Calculated properties

[HSE06] Cs₂In₃Cl₅ [C2/m]: calculated band gap = 1.99 eV
[HSE06] Hg3AsS4Cl [P63mc]: calculated band gap = 2.33 eV; vs experiment: band gap 2.41 eV (optical absorption)
[GW (G0W0@r2SCAN)] zircon-type calcium chromate: calculated band gap = 4.74 eV
[r2SCAN] ZrAgAuZn [F4̄3m]: calculated band gap = 0.00 eV
[r2SCAN] Ag3Zn3In [P63/m]: calculated band gap = 0.00 eV
[r2SCAN] Ba2Cr2OSe2F2 [I4/mmm]: calculated band gap = 0.00 eV
[HSE06] CsMg3ZnP3 [Pmm2]: calculated band gap = 1.98 eV
[HSE06] ordered InAs₀.₂₅P₀.₇₅ [Amm2]: calculated band gap = 1.11 eV
[HSE06] Ca₂WO₅ [P2₁/c]: calculated band gap = 4.24 eV
[HSE06] MnAlIrO₆ [P3̄1c]: calculated band gap = 0.00 eV
[HSE06] L-LiTa₃O₈: calculated band gap = 5.25 eV
[HSE06] CaSc₆Se₈ [Fm3̄m]: calculated band gap = 0.00 eV